Calculations on B2 VMn with DFT (LDA) yield an a-axis length of 2.812 angstrom. In experiments on it, a = 2.904 Å (powder, X-ray Debye-Scherrer).
With HSE06@PBE, we obtain for a two-dimensional (2D) nanosheet of palladium selenite (PdSeO3) in P21/m, #11 (number of layers: 2) an ionisation energy of 6.30 eV.
With DFT (PBE), we obtain for antifluorite lithium oxide a static εr of 7.6. Experimentally, it has a static permittivity of 8.8 (polycrystal, 298 K).
Calculations on the α-cadmium sulfate(100) surface (t_film = 6.6 Å) with PBE+D3(BJ) yield an ionisation energy of 7.36 eV.